DFT results

PbO in No. 139; hybrid DFT (HSE06); computed direct gap E$_{g}$^dir: 2.69 eV; computed E$_{g}$ (with SOC): 2.62 eV [experiment: PbO (P4/nmm): smallest direct gap = 2.84 eV (300 K, optical absorption); PbO (phase not stated): band gap = 2.8 eV]
WMoSe3S in P-3m1; HSE06+D3; computed electronic band gap: 0.99 eV